Simulation summary

Calculations on tetragonal GeO2 with optB88-vdW yield a formation enthalpy of -1.80 eV per atom. In experiments on it, the formation enthalpy is -580.1 kJ/mol (298.15 K).
Calculations on Rh2FeSn (space group I4/mmm) with r²SCAN+rVV10, corrected for spin-orbit coupling yield a formation enthalpy of -0.40 eV per atom.